DFT results

AM05 gives monoclinic Mg2ZnCdTe4 (Pm) (-1.2% biaxial strain parallel to (001)) a volume of 33 Å³ per atom. SevenNet-l3i5 (machine-learned potential) gives V2CGe MAX phase a volume of 12 Å³ per atom. HISS predicts that tetragonal Ba2Sr2ZnAu (P-4m2) has a volume of 43 Å³ per atom. rVV10 gives CuC4N3 (Ima2) a volume of 14 Å³ per atom. DFT-r2SCAN gives cubic Zr6Sn2O (Fm-3m) a volume of 20 Å³ per atom. PET-OMat-S (machine-learned potential) gives tetragonal Sc2RuCd2 (I4/mmm) a volume of 20 Å³ per atom. TM predicts that ScPd2Ga (P4/mmm) has a volume of 16 Å³ per atom. Experimentally, ScPd2Ga (Fm-3m) has a volume of 15.97 Å³/atom (diffraction). PET-OMAD-S (machine-learned potential) predicts that Ca2MgNBi (P4/mmm) has a volume of 21 Å³ per atom. DFT (LDA) gives tetragonal Cu2ZnHfSe4 (I-4) a volume of 22 Å³ per atom. rVV10 gives trigonal TiMo3S4Te4 (P3m1) (+0.5% strain applied along the [11-20] axis) a volume of 23 Å³ per atom. MACE-MPA-0 (machine-learned potential) predicts that cubic Cu5Al (F-43m) has a volume of 13 Å³ per atom. DFT-PBEsol gives tetragonal Cs2SeCl4Br2 (I4/mmm) (-1.5% biaxial strain parallel to (001)) a volume of 31 Å³ per atom. DFT-r2SCAN predicts that Sc2Zr2O7 (Fd-3m) has a volume of 12 Å³ per atom. HISS predicts that orthorhombic CuSbSe (Pnma) has a volume of 25 Å³ per atom. DFT-r2SCAN predicts that monoclinic Mg2CdZnSe4 (Cm) (-1.6% biaxial strain parallel to (001)) has a volume of 26 Å³ per atom. optB88-vdW gives orthorhombic SrCaMgAsP (Cmc21) a volume of 26 Å³ per atom. SCAN+rVV10 predicts that tetragonal CsLiMgTe2 (I-4m2) has a volume of 33 Å³ per atom. DFT-HSE06 predicts that tetragonal Pd4GeSi (P4/mmm) has a volume of 16 Å³ per atom. DFT-PBEsol gives rhombohedral SnGe (R-3m) (under 1 GPa pressure) a volume of 28 Å³ per atom. DFT-PBEsol predicts that cubic CuGeSb (P213) has a volume of 19 Å³ per atom. DFT-PBEsol predicts that tetragonal BaSrW2O8 (I-4) has a volume of 15 Å³ per atom. DFT-HSE06 predicts that rhombohedral HfNb3Se6 (R-3) has a volume of 24 Å³ per atom. PET-OMat-S (machine-learned potential) predicts that orthorhombic WRuPtNi (Pmmm) has a volume of 14 Å³ per atom. DFT-PBEsol predicts that Li3ClI2 (Imm2) (-1.5% biaxial strain in the (001) plane) has a volume of 27 Å³ per atom.